Calculated properties

Calculations on TaPtGa (space group F-43m) with vdW-DF3-opt1 yield a calculated bandgap energy of 0.95 eV. Calculations on Lu$_3$Ni$_2$Au (space group P4/mmm) with HISS yield a cell volume per atom of 19.3 Å3/atom. With DFT-r2SCAN, we obtain for MgLuCu3Ag (space group R3m) a lowest zone-center optical phonon frequency (negative if imaginary) of 83.17 1/cm. With optB88-vdW, we obtain for HfSeH$_2$ (space group R-3m) (biaxially strained by -2% in the (0001) plane) a cell volume per atom of 12.4 Å3/atom. Calculations on Rh$_3$In (space group P6$_3$/mmc) with PBEsol+DMFT yield a calculated bandgap energy of 0.00 eV. Calculations on AgHS (space group Aem2) with HSE06+D3 yield a lowest zone-center optical phonon frequency (negative if imaginary) of 50.35 1/cm. With DFT-r2SCAN, we obtain for BaLaCuS$_4$ (space group I4mm) a density of states within about 0.2 eV of the Fermi energy of 0.354 states/eV per atom. Calculations on SrCu$_2$Te$_2$ (space group P-3m1) with DFT-PBEsol (remark: doubtful) yield a static k value of 15.9. Calculations on RbCN (space group Pmmn) with vdW-DF-cx yield a cell volume per atom of 25.8 Å3/atom. Calculations on niggliite (PtSn) (biaxially strained by +1.5% in the (0001) plane) with DFT-HSE06 yield a cell volume per atom of 20.6 Å3/atom. In the lab, unstrained PtSn (P63/mmc) shows a volume of 19.78 Å³/atom (diffraction). Calculations on TaO$_2$At (space group Cmcm) with rVV10 yield a calculated minimum vertical band gap of 0.513 eV. With DFT-PBEsol, we obtain for Au3AlRh2S6 (space group C2/m) an average electron effective mass of 0.52 m_0. Calculations on MgHg$_2$Zn$_2$S$_5$ (space group R3m) with DFT-PBEsol yield a single-crystal elastic constant C13 of 47.54 GPa, a single-crystal elastic constant C33 of 113.9 GPa, a single-crystal elastic constant C44 of 17.65 GPa, a Poisson's ratio (Voigt–Reuss–Hill average) of 0.357, a polycrystalline P-wave velocity of 4.144 km s⁻¹ and a polycrystalline shear wave velocity of 1.953 km s⁻¹. Calculations on RuLiO$_3$ (space group Pmmm) with MACE-MPA-0 (machine-learned potential) yield a lowest zone-center optical phonon frequency (negative if imaginary) of 108.4 1/cm. With DFT (LDA), we obtain for Rb2LiScF6 (space group Fm-3m) a direction-averaged optical dielectric constant of 2.355, an isotropically averaged refractive index n(λ → ∞) of 1.535 and a birefringence Δn (n$_e$ − n$_o$) of 0.000. Calculations on Mg$_2$Co$_3$In (space group Cmmm) (same cell size and shape as Mg$_2$Rh$_3$In) with DFT-PBEsol (remark: doubtful; without LO-TO splitting) yield an ω$_{max}$(Γ) of 282 1/cm. With DFT-PBEsol, we obtain for Cs$_3$SbF$_6$ (space group R3) a calculated bandgap energy of 4.44 eV. With SevenNet-0 (machine-learned potential), we obtain for La$_2$Ag$_2$Al (space group Immm) a bulk elastic modulus of 53 GPa. Calculations on ScInZr4N6 (space group C2/m) with PET-OMat-S (machine-learned potential) yield a G$_{VRH}$ of 127.4 GPa, a VRH Young's modulus of 318.6 GPa, a highest Gamma-point phonon wavenumber of the calculated cell of 550.1 1/cm, an energy relative to the composition-weighted average of ScZr$_2$N$_3$ and InZr$_2$N$_3$ in their P-3m1 forms of 16.11 meV atom⁻¹, a Poisson's ratio (Voigt–Reuss–Hill average) of 0.251 and a polycrystalline P-wave velocity of 7.444 km s⁻¹. Calculations on RbScO$_2$ (space group I-42d) (at 3 GPa) with r2SCAN+D3(BJ) yield an enthalpy difference with respect to the P63/mmc structure of 127.6 meV atom⁻¹. Calculations on MgZn$_4$Se$_5$ (space group I-4m2) with DFT (LDA) yield a cell volume per atom of 22.4 Å3/atom. Calculations on Ta4TiN5 (space group P-6m2) with OFR2 yield a cell volume per atom of 10.6 Å3/atom. Calculations on PbCd$_3$Zn$_2$Se$_6$ (space group Cm) with DFT-PBEsol yield a direction-averaged optical dielectric constant of 8.438 and an isotropically averaged refractive index n(λ → ∞) of 2.905. Calculations on WPd$_2$Ag (space group P4/mmm) (biaxially strained by +1.5% in the (001) plane) with DFT-HSE06 (remark: without LO-TO splitting) yield an ω$_{max}$(Γ) of 210 1/cm.